Calculated properties

## rhombohedral potassium metathioborate (KBS2) in R-3c
HSE results
a-axis length: 15.70 Å
cell parameter along the c axis: 8.642 Å
mass per unit volume: 1.848 g/cm³
mean nearest-neighbor separation: 2.152 Å
minimum atomic pair distance r_min: 1.766 Å
measured: a = 15.52, c = 8.424 Å

## TiNiGe half-Heusler(110) surface, 11.9 Å thick film
GGA-PBEsol results
VBM depth below vacuum: 4.2 eV